r²SCAN run on Zn24Be3S26 (space group Cm, no. 8), v_{Zn}⁰, Zn-rich finished: E_form = -0.16 eV
r²SCAN run on TiNi6Pt4ZnAl8 (space group P4/mmm, no. 123) finished: shear modulus = 77 GPa, Young's modulus = 203 GPa
r²SCAN run on (110) Cu7S4 surface (space group P-43m, no. 215) finished: surface energy per unit area = 0.30 J/m2
HSE06 run on Sn4B2O11 (space group P-1, no. 2) finished: calculated VBM–CBM gap = 3.02 eV
r²SCAN run on LuHf2ON3 (space group Cmcm, no. 63) finished: calculated VBM–CBM gap = 0.61 eV
r²SCAN run on AgBiO2 (space group R-3m, no. 166) finished: formation energy from the elements = -0.76 eV per atom
r²SCAN run on Sc3ZrC2NHF (space group R3m, no. 160) finished: shear modulus = 107 GPa, Young's modulus = 260 GPa
r²SCAN run on CaHgO2 (space group P63/mmc) finished: crystallographic density Dx = 6.56 g/cm³, energy above the lowest-energy combination of other phases = -110 meV atom⁻¹, atomization energy per atom = 3.98 eV per atom
HSE06 run on Ca3Zn3Te2O12 (space group Ia-3d) finished: calculated VBM–CBM gap = 4.29 eV
r²SCAN run on (101) V5B6 surface (space group Cmmm, no. 65) finished: surface energy per unit area = 3.36 J/m2
r²SCAN run on TaCu3Po3Se (space group R3m, no. 160) finished: bulk modulus B = 34 GPa
r²SCANh run on Sn6Ge16IrSbO48 (space group P1, no. 1) finished: average volume per atom = 13.0 A^3/atom
r²SCAN run on BaTi15C12O6 (space group C2/m, no. 12) finished: shear modulus = 84 GPa, Young's modulus = 215 GPa
HSE06+D3 run on SnSe (space group Pnma) finished: calculated minimum vertical gap between the valence and conduction bands = 0.74 eV, calculated Eg^SOC = 0.19 eV, crystallographic density Dx = 6.53 g/cm³, energy above the lowest-energy combination of other phases = -117 meV atom⁻¹ [lab value: smallest direct gap = 1.07 eV (orthorhombic (GeS-type, Pnma), single crystal, 20 K, photoreflectance), band gap = 0.9 eV (orthorhombic), density = 6.18 g/cm³ (theoretical (fully dense) density)]
r²SCAN run on (111) Dy15AsO24 surface (space group P1, no. 1) finished: surface energy per unit area = 1.09 J/m2
r²SCAN+U, scaled to measurement run on CdSiN2 (space group Pna21) finished: Mn²⁺ emission energy (r2SCAN+U) = 2.28 eV
r²SCAN+rVV10 run on Be4AlC2N (space group P3m1) finished: shear modulus = 185 GPa, Young's modulus = 425 GPa
r²SCAN run on RbCuZnS2 (space group I-4m2, no. 119) finished: ε∞ (r2SCAN) = 5.03
r²SCAN+U run on (100) CrWO4 surface (space group P2_1/c, no. 14) finished: surface energy per unit area = 1.63 J/m2
r²SCAN run on HfAuGa (space group P6_3mc, no. 186) finished: shear modulus = 67 GPa, Young's modulus = 173 GPa
r²SCAN run on BaY3Pt4 (space group Pmn2_1, no. 31) (remark: with spin-orbit coupling) finished: energy above the lowest-energy combination of other phases = 33 meV atom⁻¹
r²SCAN+rVV10, without spin-orbit coupling, averaged at 300 K, over all directions run on SrCrF4 (space group I4/mcm) finished: mean hole effective mass mh* = 22.60 mₑ
r²SCAN+rVV10 run on K2Hf3Pd9As3P4 (space group Pm), (10-2) surface (remark: perhaps lowered by a distortion) finished: surface energy per unit area = 1.12 J/m2
band alignment (HSE06, as a correction to r²SCAN+rVV10) run on RbTlPdI4 (space group Pmmm), (010) surface, against: TiO2 (remark: about 0.5 eV more on a face of like energy) finished: VBO relative to rutile TiO2 (HSE06, positive for a VBM below that of the rutile) = -2.70 eV, HSE06 minimum band offset relative to rutile TiO2 = -2.70 eV
LDA run on TaNiPd2 (space group I4/mmm, no. 139) finished: magnetization M = 0.00 Bohr magnetons per atom
PBEsol run on Mg2Ir3Te6 (space group P-31m, no. 162) finished: formation energy from the elements = -0.33 eV per atom
r²SCAN+rVV10 run on Al3SbAs2 (space group P6_3mc, no. 186) finished: magnetization M = 0.00 Bohr magnetons per atom
r²SCAN run on Mg15Te4Se11 (space group P21) finished: shear modulus = 16 GPa, Young's modulus = 43 GPa
r²SCAN+rVV10 run on Gd2IrTe (space group Pnma, no. 62) finished: crystallographic density Dx = 10.16 g/cm³, atomization energy per atom = 5.87 eV per atom, total density of states (TDOS) at EF = 0.20 per eV per atom
revTPSS run on NiZnAs (space group F-43m, no. 216) finished: average volume per atom = 14.6 A^3/atom
HSE06 run on CsLuZn2Te4 (space group P-3m1, no. 164) finished: calculated VBM–CBM gap = 1.75 eV
r²SCAN run on Ta28O33 (space group P4/mmm, no. 123) finished: average volume per atom = 13.7 A^3/atom